Computed values

B3LYP predicts that C15 Ir₂Sc (#227) has an a of 7.429 Å. In experiments on it, a = 7.348 Å (C15).
r²SCAN+D3 gives PdH (Fm-3m) an a of 4.077 Å. Measurements on it find a = 4.095 Å (powder, 100 K, X-ray diffraction).
DFT (PBEsol) gives crednerite MnCuO₂ an a of 5.517 Å, a b-axis lattice constant of 2.842 Å, a unit cell dimension c of 5.864 Å and a crystallographic angle β of 103.68 deg. Experimentally, it has a = 5.592, b = 2.883, c = 5.892 Å (on the paper's own axes).
DFT (r2SCAN) gives Au₂LaGe₂ (#139) an a of 4.469 Å and a unit cell dimension c of 10.490 Å. Measurements on it find a = 4.422, c = 10.45 Å (ThCr2Si2-type tetragonal, 300 K, powder XRD).
revPBE predicts that monoclinic lead chromate (remark: it relaxed far from the starting structure) has an a of 7.065 Å, a b-axis lattice constant of 8.290 Å, a unit cell dimension c of 8.802 Å and a crystallographic angle β of 126.76 deg. Experimentally, it has b = 7.434 Å (290 K, time-of-flight neutron powder diffraction, on the paper's own axes).
optB86b-vdW gives ZnYCsSe₃ (#63) an a of 4.133 Å, a b-axis lattice constant of 15.770 Å and a unit cell dimension c of 10.887 Å. Experimentally, ZnYCsSe3 (Cmcm) has a = 4.141, b = 15.815, c = 10.928 Å (153 K, diffraction, on the paper's own axes).
BLYP gives LiCuVO4 (Imma) (remark: it relaxed far from the starting structure) an a of 5.559 Å, a b-axis lattice constant of 5.609 Å and a unit cell dimension c of 11.439 Å. As measured, it has a = 5.662, c = 8.758 Å (orthorhombic, Imma setting, diffraction, on the paper's own axes).
DFT (r2SCAN) gives haydeeite (Cu₃MgO₆H₆Cl₂) an a of 6.215 Å and a unit cell dimension c of 5.768 Å. When it is measured, a = 6.273, c = 5.747 Å (293 K, diffraction).
HSEsol predicts that A15 triniobium tin has an a of 5.244 Å. Experimentally, Nb3Sn (Pm-3n) has a = 5.289 Å (beta-W type, polycrystal, X-ray diffraction).
r²SCAN-L gives NaCl-type ytterbium monoselenide an a of 5.838 Å. Experiment gives it a = 5.66 Å (diffraction).
DFT (r2SCAN) predicts that AlB2-type holmium diboride has an a of 3.278 Å and a unit cell dimension c of 3.828 Å. In experiments on it, a = 3.281, c = 3.813 Å (AlB2 type, polycrystal, X-ray diffraction).
rVV10 gives Ba₅B₃O₉F (#62) an a of 7.624 Å, a b-axis lattice constant of 14.932 Å and a unit cell dimension c of 10.364 Å. Measurements on it find a = 7.608, b = 14.83, c = 10.287 Å (orthorhombic, Sr5(BO3)3F type, Pnma setting, X-ray diffraction, on the paper's own axes).